| compound | symmetry | case | theory | remark | result | observed |
|---|---|---|---|---|---|---|
| GaB2N2P | Cm | at 5 GPa | rev-vdW-DF2 | - | CBM effective mass 0.97 m₀ | - |
| silica | #5 | biaxial ε∥ = -1.5%, (001) plane | non-SCC DFTB (tight binding) | - | average volume per atom 15.9 Å³/atom | unstrained SiO2 (P3221): volume 12.55 Å³/atom (diffraction) |
| 3C-silicon carbide | #216 | biaxial ε∥ = -2%, (001) plane | PBEsol | - | calculated energy band gap 1.06 eV | unstrained SiC (3C, F-43m): band gap 2.3 eV (indirect) |
| In3AlO6 | R3 | -3.6% biaxial strain in the (0001) plane, other dimensions held | PBEsol | - | average nearest-neighbor distance 1.941 Å; shortest O–X distance (X in the first shell) 1.863 Å; longest O bond length in the first coordination shell 2.242 Å | - |
| AuAgBr₂ | #156 | 1 GPa | PBE+D3(BJ) | - | volume change -3.900 % | - |
| Al₃Zr₄C₆ | #194 | uniaxially strained by +2% along [112̄0], zero transverse strain | r2SCAN | - | density of states N(E) averaged over approximately EF ± 0.4 eV 0.086 states/eV per atom; strain-induced change in total energy 6.419 meV/atom; uniaxial normal stress (compression negative) 8.297 GPa | - |
| niobium arsenide | #109 | - | LDA | - | average volume per atom 16.9 Å³/atom | volume 17.39 Å³/atom (diffraction) |
| Al3Co | Imm2 | - | MACE-MPA-0 (machine-learned potential) | without LO-TO splitting | highest Γ-point phonon frequency 361 cm-1 | - |
| Sn₂Pb₂I₇Br | - | freestanding sheet, biaxial strain ε∥ = +2% | HSE06 | - | electron affinity 4.02 eV | - |
| hcp hafnium | - | uniaxial strain ε = +2% along [112̄0] | r2SCAN+SOC | - | density of states N(E) averaged over approximately EF ± 0.2 eV 0.693 states/eV per atom; average band velocity magnitude at EF 4.448 10⁵ m/s | - |
| ScCu2InO4 | P-3m1 | -1% biaxial strain in the (0001) plane | PBE | - | strain-induced change in total energy 1.672 meV/atom; average in-plane stress (tensile positive) -1.982 GPa | - |
| Li₆NSb | #187 | - | PET-OMat-S (machine-learned potential) | - | formation enthalpy -0.31 eV atom⁻¹ | - |
| Sb₅AlAs₆ | #115 | 6 GPa | AM05 | - | density of states N(E) averaged over approximately EF ± 0.4 eV 0.371 states/eV per atom | - |
| Fe₂Se₃O₉ | #176 | uniaxial strain ε = -1.5% along [0001] | PBEsol | not the ground state | magnetic moment 0.71 μB/atom | - |
| WMoSe2Te2 | P3m1 | - | r2SCAN+D3(BJ) | - | average volume per atom 22.9 Å³/atom | - |
| TiSiTe | - | freestanding sheet, lattice fixed to that of ZrSiTe | SCAN | - | density of states N(E) averaged over approximately EF ± 0.2 eV 0.357 states/eV per atom | - |
| NaCl-type lanthanum monoselenide | - | - | r2SCAN | - | stiffness matrix element C44 17.67 GPa; Hill-averaged Poisson ratio 0.299; speed of sound (longitudinal, polycrystalline) 4.327 km s⁻¹; isotropic aggregate VS 2.315 km s⁻¹; θD^el 252.2 K | Debye temperature 231 K (calorimetric, low-temperature specific heat) |
| lead titanate | #221 | lattice fixed to that of PbZrO₃ | GW (G₀W₀@LDA) | - | calculated energy band gap 2.47 eV | - |
| PbBaGe₂O₆ | #123 | - | PBEsol | doubtful | density of states N(E) averaged over approximately EF ± 0.2 eV 0.034 states/eV per atom | - |
| NbAgS₃ | #146 | ordering with R3 symmetry, 75% of pairs unlike | r2SCAN | - | calculated energy band gap 0.67 eV | - |
| HfSi₂O₆ | #21 | 8 GPa | PBE | - | longest Si bond length in the first coordination shell 1.610 Å; volume change -7.488 % | - |
| CuAu-ordered In₀.₅Ga₀.₅Sb | - | - | PBEsol | doubtful | Voigt–Reuss–Hill shear modulus 20.40 GPa; VRH-averaged elastic modulus E 53.41 GPa; stiffness matrix element C11 70.58 GPa; stiffness matrix element C12 33.67 GPa; stiffness matrix element C13 35.40 GPa; stiffness matrix element C33 69.82 GPa | - |
| Zn₂Ge₃Pb₃O₈ | #99 | - | LDA | - | average volume per atom 15.4 Å³/atom | - |
| GaSr₆N₅ | #193 | - | PBEsol+D3 | - | hole effective mass (harmonic mean over directions) 2.361 m₀ | - |
| Sn₂CdMgO₆ | #31 | biaxial ε∥ = +0.75%, (001) plane | PBEsol | - | CBM effective mass 0.21 m₀ | - |
| BiAsSeTe₂ | #160 | - | PBE+D3(BJ) | - | Voigt–Reuss–Hill shear modulus 27.44 GPa; VRH-averaged elastic modulus E 67.60 GPa; stiffness matrix element C11 92.14 GPa; stiffness matrix element C12 20.54 GPa; stiffness matrix element C13 28.33 GPa; stiffness matrix element C33 50.59 GPa | - |
| CGeSi | #156 | - | RPBE | - | formation enthalpy 0.38 eV atom⁻¹ | - |
| ThSbTe | #129 | biaxial ε∥ = +1.5%, (001) plane | r2SCAN | - | average volume per atom 30.8 Å³/atom | - |
| silver chromium disulfide | #160 | uniaxially strained by +1.5% along [11̄00], zero transverse strain | PBE | - | maximum site-projected spin moment 3.236 μB | AgCrS2 (R3m): ordered moment 2.66 μB (for Cr, at 1.5 K, by neutron diffraction, on a powder) |
| zincite (zinc oxide) | - | uniaxial strain ε = +3% along [0001] | PBEsol | - | mean lateral strain ε_lat -0.975 % | - |
| wurtzite InSb | P63mc | -0.75% uniaxial strain along [1-100] | PBEsol | - | lowest Γ-point phonon frequency excluding acoustic modes (imaginary reported as negative) 28.42 cm-1 | - |
| Nb3Cr2N5 | C2/m | - | PBE | - | average volume per atom 10.1 Å³/atom | - |